We ran OFR2 on a neutral missing Sn atom in Nb2Sn (I4/mmm, No. 139) (27-atom cell, Nb-rich growth conditions) (remark: doubtful: it includes the strain energy of another functional's geometry) and found that its defect formation enthalpy ΔHf is 3.04 eV.
When BaCuPS4(100) (I-4, No. 82) (10.1 Å thick film) is calculated with hybrid DFT (HSE06), the conduction band minimum below the vacuum level is 2.44 eV.
When a neutral missing Si atom (site 3 of 4) in Si4GeSn3 (P3m1, No. 156) (simulation box of 32 atoms) is calculated with BEEF-vdW, the DOS within ~0.4 eV of EF is 0.141 states/eV per atom.
When Ti2In5 (P4/mbm, No. 127) is calculated with DFT (r2SCAN), the length of lattice vector a is 10.03 Å and the lattice parameter c is 2.990 Å. Experimentally, it has a = 10.004, c = 2.998 Å (single crystal, X-ray diffraction).